| Crystal | Space group | System | Theory | Shear modulus of elasticity [GPa] | Tensile modulus [GPa] | experiment |
|---|---|---|---|---|---|---|
| Ba₂Cu₆P₃ | P6̄m2 | - | r2SCAN+rVV10 | 30 | 81 | - |
| Hg₂CdZnS₄ | I4̄2m | - | DFT-r2SCAN | 19 | 52 | - |
| LaPd2O4 | I41/a | no spin | DFT-r2SCAN | 42.3 | 116 | - |
| perovskite TlCrO₃ | - | - | r2SCAN+U+rVV10 | 92 | 240 | - |
| Lu₃SbO₇ | Cmcm | - | DFT-r2SCAN | 99 | 251 | - |
| LaAgZnAs₂ | P3m1 | - | r2SCAN+rVV10 | 14 | 39 | - |
| zinc telluride | F4̄3m | - | DFT-PBEsol | 24 | 63 | shear modulus 23.4 GPa, Young's modulus 61.1 GPa |
| Hf2AlC MAX phase | P63/mmc | - | DFT-PBEsol | 111 | 264 | - |
| Sr₃Pd₂Sn₇ | Cmmm | - | DFT-r2SCAN | 25 | 66 | - |
| Cs2HgI4 | P21/m | - | r2SCAN+rVV10 | 4 | 11 | - |
| Y₄InTe₃ | Cmmm | - | r2SCAN+rVV10 | 32 | 82 | - |
| Gd₃CuO₆ | P1̄ | - | r2SCAN+U | 59 | 155 | - |
| BiZr₂O₂ | I4/mmm | - | r2SCAN+rVV10 | 74 | 191 | - |
| HfZrSb | Pnma | - | DFT-r2SCAN | 53 | 140 | - |
| Hf₃BN₂ | Cmcm | - | DFT-PBEsol | 157 | 390 | - |
| sodium orthogermanate | P1̄ | - | DFT-r2SCAN | 32 | 81 | - |
| Sr₂Cu(PO₄)₂ | C2/m | - | r2SCAN+U | 31 | 82 | - |
| K₃LaTe₂O₉ | P6₃/mmc | - | DFT-r2SCAN | 29 | 78 | - |
| Y₈Ge₅Sb | I4̄ | - | DFT-r2SCAN | 42 | 104 | - |
| Ti2Nb5 | C2/m | - | DFT-r2SCAN | 31 | 87 | - |
| Hf5Sn2 | Cmcm | - | r2SCAN+rVV10 | 45 | 119 | - |
| MnNi4 | Cmmm | - | DFT-r2SCAN | 100 | 256 | MnNi4 (alloy, Fm-3m): Young's modulus 191 GPa (nanoindentation) |
| Y₂Zn₁₇ | R3̄m | - | DFT-r2SCAN | 64 | 157 | - |
| Co₂TeSeBr₂ | Pmm2 | - | r2SCAN+rVV10 | 24 | 60 | - |